monoclinic GaTe (space group C2/m), sheet, 2 layers
functional: HSE06@PBE
computed band gap Eg: 1.95 eV
measured: GaTe (C2/m): band gap 1.67 eV (nanostructure, 4 layers, room-temperature photoluminescence peak)

Lu₂Se₃(010) slab (space group Immm), thickness t = 8.3 Å
functional: PBE0@PBE
computed band gap Eg: 3.15 eV

PbSnO2 (space group P4mm)
functional: HSE06@PBE
computed band gap Eg: 1.23 eV

BiY₂O₂(100) slab (space group I4/mmm), thickness t = 7.8 Å
functional: r2SCAN
computed band gap Eg: 0.00 eV
measured: bulk BiY2O2 (I4/mmm): band gap 0 eV (a metal, no gap)

TiHfO₄ (space group C2/m)
functional: PBEsol
computed band gap Eg: 2.76 eV
measured: TiHfO4 (orthorhombic, Pbcn): optical gap 3.42 eV (nanostructure, nanocrystalline sputtered film, allowed indirect transition, optical transmission)

LiAuAsCl (space group Pmmn), (010) surface, 11.9 Å film
functional: r2SCAN+SOC
computed band gap Eg: 0.00 eV

AlInS₃ (space group Cm), sheet, 2L
functional: r2SCAN+D4
computed band gap Eg: 1.46 eV

ZnMg₃O₄(010) slab (space group C2/m), thickness t = 6.0 Å
functional: PBE
computed band gap Eg: 1.47 eV

SnZnSSe (space group R3m), sheet, 1 layer
functional: HSE06@PBE
computed band gap Eg: 2.44 eV

half-Heusler FeNbSb
functional: HSE06
computed band gap Eg: 1.21 eV
measured: band gap 0.51 eV (at an unstated temperature, from high-temperature transport measurements)

Fe2GaAs (space group P21), (100) surface, 4.5 Å film
functional: PBE
remark: doubtful: so small a gap may close between the k-points
computed band gap Eg: 0.05 eV

beta-GaInO₃(100) slab, thickness t = 12.7 Å
functional: HSE06@PBE
remark: doubtful: the step to a band edge, which was taken from another method's bands, may not hold here
computed band gap Eg: 3.39 eV
measured: bulk GaInO3 (β-Ga2O3 type, C2/m): band gap 3.3 eV (approximate)